First-principles data

cobalt iridium nickel silicide (Co₅IrNi₂Si₄) in I-42m, No. 121
functional: r2SCAN+rVV10
formation energy from the elements: -0.20 eV/atom

monoclinic zinc tungstate, +1.2% uniaxial strain parallel to [001]
functional: r2SCAN
static ε_r: 18.3
experiment: unstrained ZnWO4 (P2/c): static permittivity 16.6

PtPdCoNi in Imma
functional: r2SCAN
magnetic moment: 0.94 μB per atom

Mg₂SeTe in P4/mmm, No. 123
functional: r2SCAN
electron effective mass m*: 0.26 m_0

Ga5AlAs4Bi2 in P3m1
functional: PET-OMAD-S (machine-learned potential)
mean atomic volume: 25.5 A^3/atom

1T-platinum ditelluride
functional: LDA
mean atomic volume: 23.9 A^3/atom
experiment: volume 24.43 Å³/atom (diffraction)

Al₂In₂N₃As in R3m, No. 160
functional: PBEsol+SOC
formation energy from the elements: -0.44 eV/atom

LaYGaGe in Amm2
functional: LDA
formation energy from the elements: -0.80 eV/atom

W₃Fe intermetallic in Cmmm, No. 65
functional: SevenNet-l3i5 (machine-learned potential)
remark: doubtful: it relaxed to a cell whose proportions differ from the given one's by over 8%
formation energy from the elements: 0.05 eV/atom

dehydroxylated pyrophyllite (Al₂Si₄O₁₁), +1.5% uniaxial strain parallel to [010]
functional: rVV10
remark: without LO-TO splitting
highest-frequency Γ mode without LO–TO splitting: 1069 cm⁻¹

indium aluminum nitride (InAl₃N₄) in Pmm2, No. 25
functional: r2SCAN
density: 4.528 g/cm³
mean nearest-neighbour distance: 1.921 angstrom
unit-cell edge length a: 3.183 angstrom
b: 6.429 angstrom
cell parameter along the c axis: 4.512 angstrom
⟨d⟩ from the N site to its 4 NNs: 1.963 angstrom

Al₄TeSeS₂Br₄ in P1, No. 1
functional: SCAN+rVV10
mean atomic volume: 28.4 A^3/atom

Ti₂NiAu intermetallic in P4mm, No. 99, -2.4% (100) biaxial strain
functional: MACE-MPA-0 (machine-learned potential)
mean atomic volume: 15.0 A^3/atom

Ca₂Ag₃La intermetallic in P4/mmm, No. 123
functional: r2SCAN+rVV10
DOS within ~0.2 eV of E_F: 0.782 states/eV per atom

PtRbO₆Br in P312, No. 149
functional: PBEsol
bulk modulus B_0: 58 GPa

VCo₃Zn₂ intermetallic in P4/mmm, No. 123
functional: PBEsol
DOS within ~0.2 eV of E_F: 0.639 states/eV per atom
Hill-averaged shear modulus G_H: 84.44 GPa
aggregate Young's modulus Y (VRH): 222.7 GPa
elastic stiffness coefficient c11: 277.0 GPa
elastic stiffness coefficient c12: 195.2 GPa
elastic stiffness coefficient c13: 158.0 GPa

indium gallium nitride (InGaN₂) in P-4m2, No. 115, -1% (100) biaxial strain
functional: r2SCAN
mean atomic volume: 13.2 A^3/atom

Cd2Hg4STe5 in P3m1
functional: PBE0
calculated E_g: 0.49 eV

GaAgTeS in I2₁2₁2₁, No. 24
functional: PET-OMAD-S+D3(BJ) (machine-learned potential)
mean atomic volume: 24.0 A^3/atom

aluminum indium nitride (AlInN₂) in Pmc2₁, No. 26
functional: LDA
calculated E_g: 1.51 eV
experiment: Al0.5In0.5N (alloy, wurtzite, P63mc): optical gap 2.56 eV (film, sputtered on sapphire, degenerate n-type 10^20-10^21 cm-3, Burstein-Moss shifted)

CaPdAlSi2 in I-4m2
functional: MACE-MPA-0 (machine-learned potential)
remark: without LO-TO splitting
highest-frequency Γ mode without LO–TO splitting: 400 cm⁻¹

Ta₂AlW₆Ti₃ intermetallic in Imm2, No. 44
functional: SOGGA
mean atomic volume: 15.9 A^3/atom

Y₂PtNi intermetallic in P4/mmm, No. 123
functional: MACE-MPA-0 (machine-learned potential)
formation energy from the elements: -0.78 eV/atom

rock-salt RaSe in Fm-3m
functional: r2SCAN
static ε_r: 12.3

ZrTi5C6 in P-3m1
functional: PBEsol+SOC
remark: doubtful: it includes the strain energy of another functional's geometry
formation energy from the elements: -0.87 eV/atom

BaTeF₆ in Fm-3m, No. 225
functional: HSE06
formation energy from the elements: -2.83 eV/atom

ScHOSe in P21/m
functional: LDA
electron effective mass m*: 1.16 m_0

HfTaNbIr intermetallic in F-43m, No. 216
functional: HSE06
formation energy from the elements: -0.50 eV/atom

In₄NP₃ in Amm2, No. 38
functional: r2SCAN
lowest zone-center optical phonon frequency (negative if imaginary): 50.98 cm⁻¹

Ta₂NbV₃Mn₆ intermetallic in Cmmm, No. 65
functional: r2SCAN
mean atomic volume: 12.9 A^3/atom

MoGeSi in F222, No. 22, using the TiGeSi cell parameters
functional: HISS
remark: doubtful
calculated direct band gap: 0.759 eV

Ru2RhAl3 in Cmmm
functional: HSE06
formation energy from the elements: -1.05 eV/atom